Benchmark for Ba3Rh4Ge16 (I4/mmm)

### Volume
| source | value | notes |
|---|---|---|
| r2SCAN+rVV10 | 20.55 Å³/atom | calculated |
| DFT (r2SCAN) | 20.8 Å³/atom | calculated |
| expt. | 20.64 Å³/atom | 293 K, diffraction |